First-principles data

Ca2LaCP (P4mm), -1.5% isotropic strain within the (001) plane; DFT-PBEsol; volume 24 A^3/atom
Ru3Ir (Pmm2), +4.5% isotropic strain within the (001) plane; PET-OMat-S (machine-learned potential); volume 15 A^3/atom
KNaTa2O6 (P4/mmm); RPBE; volume 13 A^3/atom
aluminum niobate (I4_1/a), at a pressure of 5 GPa; PET-OMat-S (machine-learned potential); volume 10 A^3/atom
Sr2RuSnO6 (I4/m); DFT-PBEsol; volume 13 A^3/atom
PbTaTe3 (P63/mmc), at 3 GPa; DFT-PBEsol; volume 27 A^3/atom
MnFe2Pd3 (P4/mmm); DFT-PBE; volume 14 A^3/atom
CuGaI4 (P2/m); PBE+D3(BJ); volume 30 A^3/atom [experimental value: CuGaI4 (I-4): volume 35.91 Å³/atom (diffraction)]
Pb2SbVO6 (Pmm2), -0.5% [010] uniaxial strain; SevenNet-0 (machine-learned potential); volume 13 A^3/atom
Pb2HfTiO6 (I4mm), at a pressure of 7.5 GPa; CHGNet 0.3.0 (machine-learned potential); volume 13 A^3/atom
PdNi3Si4 (Pm), +3% isotropic strain within the (001) plane; PET-OMat-S (machine-learned potential); volume 13 A^3/atom
carbon dioxide (Fm-3m); DFT-PBE; volume 8 A^3/atom [experimental value: CO2 (Pa-3): volume 14.82 Å³/atom (150 K, diffraction)]
Co2ZrSi2 (I4/mmm); DFT-PBEsol; volume 13 A^3/atom
Sc2InN3 (Immm), -2.4% [100] uniaxial strain; DFT (LDA); volume 11 A^3/atom
Sn2GeSi (Pm); SevenNet-0 (machine-learned potential); volume 29 A^3/atom
HfNbN2 (P4/mmm); DFT-PBEsol; volume 11 A^3/atom
Ce2RuAlO6 (I4/m); DFT-PBE; volume 11 A^3/atom
SnGe2Se3 (Cm); DFT-PBE; volume 25 A^3/atom
La3TiAl2O9 (Cmmm); DFT-r2SCAN; volume 11 A^3/atom
GaB4P5 (Imm2), at a pressure of 0.5 GPa; GFN1-xTB (tight binding); volume 14 A^3/atom
SnGeSSe3 (P3m1), -2.4% isotropic strain within the (0001) plane; PET-OMat-S+D3(BJ) (machine-learned potential); volume 23 A^3/atom
SnSi4C5 (I-4m2), at a pressure of 5 GPa; DFT-PBEsol; volume 11 A^3/atom
NbMo2TaS8 (P-6m2), at a pressure of 2 GPa; DFT (LDA); volume 17 A^3/atom
tin carbide (P6_3mc); PET-OMAD-S (machine-learned potential); volume 16 A^3/atom